DFT results

With LDA, we obtain for Co₂FeAl [Fm3̄m, no. 225] a near-Fermi-level density of states (DOS, window half-width ≈ 0.4 eV) of 0.617 states/eV per atom, an electron spin polarization in an energy window around EF of -28.32 % and a maximum site-projected spin moment of 2.593 μ_B. Experiment gives CoFe0.5Al0.5 (Pm-3m) an ordered moment of 2.68 μB (film, 10 nm, for Fe, 300 K, XMCD sum rules). With AM05, we obtain for Co [Fm3̄m, no. 225] a near-Fermi-level density of states (DOS, window half-width ≈ 0.4 eV) of 1.149 states/eV per atom, an electron spin polarization in an energy window around EF of -62.57 % and a maximum site-projected spin moment of 1.610 μ_B. When Co (cubic close-packed (fcc), nanocrystalline, Fm-3m) is measured, the ordered moment is 1.8 μB (film, 21.6 nm, for Co, 300 K, SQUID magnetometry). Calculations on Hf-site La (La_Hf) (13-fold site) in Hf₅Te₄ [I4/m, no. 87] (dopant: La, 6.67%) with mBEEF yield a near-Fermi-level density of states (DOS, window half-width ≈ 0.4 eV) of 0.619 states/eV per atom. With revTPSS, we obtain for Ta₃NbRu₁₂ [Im3̄m, no. 229] a near-Fermi-level density of states (DOS, window half-width ≈ 0.4 eV) of 1.110 states/eV per atom. With PBEsol, we obtain for the neutral Zn vacancy (V_Zn) (next to 1 Ti, 6 Zn and 7 Zr) in Zr₅TiZn₆ [Cmmm, no. 65] (calculated in a cell of 36 atoms) a near-Fermi-level density of states (DOS, window half-width ≈ 0.4 eV) of 0.668 states/eV per atom. Calculations on Ti₃Hf₂C₂N₃ [Imm2, no. 44] with r2SCAN yield a near-Fermi-level density of states (DOS, window half-width ≈ 0.4 eV) of 0.339 states/eV per atom. Calculations on the neutral Cr vacancy (V_Cr) (site 3 of 3) in Nb₄WCr₃N₄ [P4mm, no. 99] (calculated in a cell of 48 atoms) with PBEsol yield a near-Fermi-level density of states (DOS, window half-width ≈ 0.4 eV) of 0.413 states/eV per atom. With PBEsol, we obtain for MnRhCoGa [F4̄3m, no. 216] a near-Fermi-level density of states (DOS, window half-width ≈ 0.4 eV) of 0.607 states/eV per atom, an electron spin polarization in an energy window around EF of 66.21 % and a maximum site-projected spin moment of 3.038 μ_B. With optB88-vdW, we obtain for neutral He in an interstitial position (Heᵢ) in RuCoPbO₆ [P312, no. 149] (calculated in a cell of 27 atoms) a near-Fermi-level density of states (DOS, window half-width ≈ 0.4 eV) of 0.516 states/eV per atom, an electron spin polarization in an energy window around EF of 14.45 %, a total spin magnetic moment of the cell of 3.072 μ_B and a maximum site-projected spin moment of 0.663 μ_B. Calculations on vanadium-site Si (Si_V) in A15 V₃Pd (substituted fraction x = 1/24) with r2SCAN+SOC yield a near-Fermi-level density of states (DOS, window half-width ≈ 0.4 eV) of 1.152 states/eV per atom. With r2SCAN, we obtain for Cr substituting for Co in B2 CoAl [Pm-3m] (1 in 16) (remark: doubtful) a near-Fermi-level density of states (DOS, window half-width ≈ 0.4 eV) of 0.319 states/eV per atom, an electron spin polarization in an energy window around EF of 35.65 %, a total spin magnetic moment of the cell of 5.898 μ_B and a maximum site-projected spin moment of 2.872 μ_B. With PBEsol, we obtain for Pt-site Au (Au_Pt) in Ca₂PtSi [R3m, no. 160] (substituted fraction x = 1/7) a near-Fermi-level density of states (DOS, window half-width ≈ 0.4 eV) of 0.669 states/eV per atom. With PBEsol, we obtain for Ru substituting for Rh in Y2Ir3Rh [R-3m] (1 in 4) a near-Fermi-level density of states (DOS, window half-width ≈ 0.4 eV) of 0.785 states/eV per atom. Calculations on Co₂NiAl₃ [P3m1, no. 156] with vdW-DF-cx yield a near-Fermi-level density of states (DOS, window half-width ≈ 0.4 eV) of 0.714 states/eV per atom, an electron spin polarization in an energy window around EF of -36.10 % and a maximum site-projected spin moment of 1.256 μ_B. Calculations on Sb-site As (As_Sb) in Au₅AgSb [P4/mmm, no. 123] (substituted fraction x = 1/4) with r2SCAN yield a near-Fermi-level density of states (DOS, window half-width ≈ 0.4 eV) of 0.355 states/eV per atom. Calculations on Mn substituting for Pt in NiAs-type PtSn [P63/mmc] (12.5% Mn) with r2SCAN yield a near-Fermi-level density of states (DOS, window half-width ≈ 0.4 eV) of 0.396 states/eV per atom, an electron spin polarization in an energy window around EF of -6.61 %, a total spin magnetic moment of the cell of 3.56 μ_B and a maximum site-projected spin moment of 3.819 μ_B. Calculations on a neutral Sb antisite on the Pd site (Sb_Pd) (site 1 of 3) in Sr₂Pd₄As₃Sb [P4̄m2, no. 115] (calculated in a cell of 30 atoms) with mBEEF yield a near-Fermi-level density of states (DOS, window half-width ≈ 0.4 eV) of 0.420 states/eV per atom. With HSEsol, we obtain for CuNiZn₂Ge [P2/m, no. 10] a near-Fermi-level density of states (DOS, window half-width ≈ 0.4 eV) of 0.204 states/eV per atom. With optB88-vdW, we obtain for Ta-site Ti (Ti_Ta) in Ta₂WMo₂Si₃ [C2/c, no. 15] (substituted fraction x = 1/8) a near-Fermi-level density of states (DOS, window half-width ≈ 0.4 eV) of 0.516 states/eV per atom. Calculations on the neutral Pd self-interstitial (Pdᵢ) in La₂PdCuGe₂ [P6̄m2, no. 187] (calculated in a cell of 24 atoms) with rev-vdW-DF2 yield a near-Fermi-level density of states (DOS, window half-width ≈ 0.4 eV) of 0.585 states/eV per atom. Calculations on Pb2HgSnTeSe3 [Pm] with PBEsol yield a near-Fermi-level density of states (DOS, window half-width ≈ 0.4 eV) of 0.220 states/eV per atom. Calculations on Ge4Si11C [Cm] with LDA yield a near-Fermi-level density of states (DOS, window half-width ≈ 0.4 eV) of 0.077 states/eV per atom. With PBEsol, we obtain for Hf substituting for Sc (12-fold site) in Sc6ZnSb2 [P-62m] (8.33% Hf) a near-Fermi-level density of states (DOS, window half-width ≈ 0.4 eV) of 1.278 states/eV per atom. Calculations on Au-site Pt (Pt_Au) in LaAuZn₂Ge [I4mm, no. 107] (substituted fraction x = 1/5) with PBEsol yield a near-Fermi-level density of states (DOS, window half-width ≈ 0.4 eV) of 0.397 states/eV per atom. Calculations on TaWMo₃ [I4mm, no. 107] with HSE06 yield a near-Fermi-level density of states (DOS, window half-width ≈ 0.4 eV) of 0.309 states/eV per atom. Calculations on Nb₃Ti₃Ge₂Si [P6̄2m, no. 189] with LDA yield a near-Fermi-level density of states (DOS, window half-width ≈ 0.4 eV) of 0.799 states/eV per atom. With HSEsol, we obtain for Ba₂Ga₃Sn [Pmm2, no. 25] a near-Fermi-level density of states (DOS, window half-width ≈ 0.4 eV) of 0.368 states/eV per atom. Calculations on Hf₄S₃Se₄Te [P3m1, no. 156] with r2SCAN yield a near-Fermi-level density of states (DOS, window half-width ≈ 0.4 eV) of 0.181 states/eV per atom. Calculations on 1T-ZrTe2 [P-3m1] with LDA yield a near-Fermi-level density of states (DOS, window half-width ≈ 0.4 eV) of 0.349 states/eV per atom. Calculations on Cu₂BiO₄ [C2/c, no. 15] with r2SCAN yield a near-Fermi-level density of states (DOS, window half-width ≈ 0.4 eV) of 0.296 states/eV per atom, an electron spin polarization in an energy window around EF of 63.58 % and a maximum site-projected spin moment of 0.328 μ_B. With PBEsol, we obtain for a neutral Sb antisite on the Se site (Sb_Se) in Sc₆Sb₃AsSe₂ [C2/m, no. 12] (calculated in a cell of 36 atoms) a near-Fermi-level density of states (DOS, window half-width ≈ 0.4 eV) of 0.354 states/eV per atom. With r2SCAN, we obtain for O substituting for N (next to 6 Ta) in Ta2VN3 [P-6m2] (1 in 12) a near-Fermi-level density of states (DOS, window half-width ≈ 0.4 eV) of 0.158 states/eV per atom.